Computed values

Task: estimate the DFT (r2SCAN) result for PdPtTi2 (C2/m).
Answer: calculated E_gap 0.00 eV

Q: What does r2SCAN+rVV10 give for GaO2V (R-3m)?
A: The calculated E_gap is 0.00 eV.

Q: What does HISS give for a (11-20)-oriented Ge4Se4SnTe surface (R3m) (8.0-Å-thick slab)?
A: The calculated E_gap is 1.41 eV.

Task: estimate the TM result for Fr3IO (P6_3/mmc).
Answer: calculated E_gap 1.28 eV

Q: What does hybrid DFT (HSE06) give for a (001)-oriented La2Pd2Pt surface (Immm) (12.1-Å-thick slab)?
A: The calculated E_gap is 0.00 eV.

Task: estimate the hybrid DFT (HSE06) result for the (110) surface of FeCo2Al3 (P4/mmm) (6.0 Å film).
Answer: calculated E_gap 0.00 eV

Q: What does r2SCAN+rVV10+SOC give for MgPb2SSe2 (P3m1)?
A: The calculated E_gap is 0.33 eV.

Q: What does DFT (PBEsol) give for a (100)-oriented GaMgPd surface (I4mm) (6.5-Å-thick slab)?
A: The calculated E_gap is 0.00 eV.

Q: What does hybrid DFT (HSE06) give for a thin film exposing the (100) face of BaPdRhSb2 (~9 Å thick, indexed on the ordered crystal's axes, outermost Rh replaced by Co)?
A: The calculated E_gap is 0.00 eV.

Task: estimate the DFT (LDA) result for HfS8TiZr2 (C2).
Answer: calculated E_gap 0.54 eV

Task: estimate the hybrid DFT (HSE06) result for a (110)-oriented Hf3Mn2Pd surface (P4/mmm) (6.7-Å-thick slab).
Answer: calculated E_gap 0.00 eV

Q: What does hybrid DFT (HSE06) give for Al2Ga4PSb5 (R3)?
A: The calculated E_gap is 0.64 eV.

Q: What does hybrid DFT (HSE06) give for a (001)-oriented Mo8Nb3W surface (Immm) (14.2-Å-thick slab)?
A: The calculated E_gap is 0.00 eV.

Q: What does DFT (r2SCAN) give for the (001) surface of V2Pd3 (Cmcm) (8.7 Å film)?
A: The calculated E_gap is 0.00 eV.

Task: estimate the M06-SX result for tin selenide (P2_1/m).
Answer: calculated E_gap 0.80 eV
In the lab, SnSe (Pnma) shows a band gap of 0.88 eV (polycrystal, 95% dense, UV-Vis-NIR reflectance).

Q: What does HISS give for BaFe2Si2 (I4/mmm)?
A: The calculated E_gap is 0.00 eV.

Task: estimate the DFT (LDA) result for HgIn4Se3 (Pmn2_1).
Answer: calculated E_gap 0.00 eV

Q: What does HSE12 give for AgGaTe3Zn (Cm)?
A: The calculated E_gap is 1.18 eV.

Q: What does DFT (r2SCAN) give for a (010)-oriented CdMg2S2Se surface (Cmc2_1) (3.6-Å-thick slab)?
A: The calculated E_gap is 3.52 eV.

Q: What does SCAN+rVV10 give for AgAuBInSe4 (I-4)?
A: The calculated E_gap is 0.36 eV.

Task: estimate the TASK result for a (10-10) film of Cu2Al (about 11 Å thick ({211} on the underlying cubic axes), with Pt for the outermost Al).
Answer: calculated E_gap 0.00 eV

Task: estimate the hybrid DFT (HSE06) result for a (100)-oriented Ag8As surface (I4/mmm) (4.3-Å-thick slab).
Answer: calculated E_gap 0.00 eV

Task: estimate the DFT (PBEsol) result for a thin film exposing the (11-20) face of magnesium cyanamide (ca. 8 Å thick, outermost magnesium exchanged for barium).
Answer: calculated E_gap 1.91 eV

Task: estimate the hybrid DFT (HSE06) result for the (100) surface of V7Rh (I4/mmm) (8.4 Å film).
Answer: calculated E_gap 0.00 eV

Task: estimate the hybrid DFT (HSE06) result for a (11-20) film of In2AuCoSb2 (about 9 Å thick (on the ordered crystal's own axes), with Sn for the outermost In).
Answer: calculated E_gap 0.00 eV

Q: What does r2SCAN0 give for MgZn4Se4S (C2)?
A: The calculated E_gap is 3.64 eV.

Task: estimate the optB86b-vdW result for a thin film exposing the (101) face of platinum silicide (ca. 8 Å thick, outermost platinum exchanged for palladium).
Answer: calculated E_gap 0.00 eV

Task: estimate the hybrid DFT (HSE06) result for Mg3IrAu2 (P4/mmm).
Answer: calculated E_gap 0.00 eV

Q: What does M06 give for c-Zr3N4 (I-43d)?
A: The calculated E_gap is 2.47 eV.
In the lab, it shows a band gap of 1.6 eV (cubic Th3P4 type, direct; spectroscopy combined with theory, soft X-ray spectroscopy).

Task: estimate the GW (G₀W₀@HSE06) result for Cu2GeIn2Se8Si (C2).
Answer: calculated E_gap 2.14 eV

Task: estimate the DFT (PBEsol) result for a (110)-oriented Co2CuPt3 surface (P4/mmm) (7.6-Å-thick slab).
Answer: calculated E_gap 0.00 eV

Q: What does r2SCAN+rVV10 give for the (111) surface of CdO (Pm-3n) (5.4 Å film)?
A: The calculated E_gap is 1.42 eV.
Measurements on bulk CdO (rocksalt, Fm-3m) find a band gap of 0.84 eV (300 K, indirect).